ordered In0.5Ga0.5Se0.5Te0.5 (#57) | PBEsol | E_f -0.4 eV/atom
Pd2InSb (#31) | PBE | theoretical electronic band gap 0.0 eV
CdZnTe2 (Pmc21) | Stillinger-Weber (force field) | volume 31 Å^3/atom
WSTe (#160) | PBE+D3(BJ) | lowest optical-branch frequency at the BZ center (negative for an imaginary mode) 152.1 cm-1
Ce3TaO6Cl3 (#176), +0.8% biaxial strain in the (0001) plane | PBEsol | volume 15 Å^3/atom [observed: unstrained Ce3TaO6Cl3 (P63/m): volume = 15.49 Å³/atom (diffraction)]
ordered Hg0.5Zn0.5S0.5Se0.5 (#156), +1.6% biaxial strain in the (0001) plane, other dimensions held | LDA | theoretical electronic band gap 0.0 eV
CsBiRe2O8 (#164), +1.5% biaxial strain in the (0001) plane | PBEsol | N(E) within ~0.4 eV of EF 0.488 states/eV per atom | E_strain 1.256 meV/atom | mean biaxial stress (tension positive) 0.694 GPa
TlCrW2O8 (P-3m1) | r2SCAN | maximum site-projected spin moment 2.810 μB
Ba2AlTaO6 (barium aluminum tantalate) (#123) | PBE0 | theoretical electronic band gap 3.0 eV
Co (cobalt) (#225) | RPBE | N(E) within ~0.2 eV of EF 1.171 states/eV per atom | Fermi-surface average of vF 3.743 10⁵ m/s | spin polarisation of the electronic states near the Fermi level -73.63 % | maximum site-projected spin moment 1.706 μB [observed: Co (cubic close-packed (fcc), nanocrystalline, Fm-3m): ordered moment = 1.8 μB (film, 21.6 nm, for Co, 300 K, SQUID magnetometry)]
ordered W0.75Mo0.25SSe (#6), +1.5% uniaxial strain along [010], other dimensions held | PBE+D3(BJ) (remark: doubtful) | CBM effective mass 0.68 m₀
cubic titanium disulfide, at 4 GPa | HSEsol | theoretical electronic band gap 0.0 eV [observed: TiS2 (C6, P-3m1) at ambient pressure: optical gap = 0.7 eV (298 K, Ti1+xS2, x near 0)]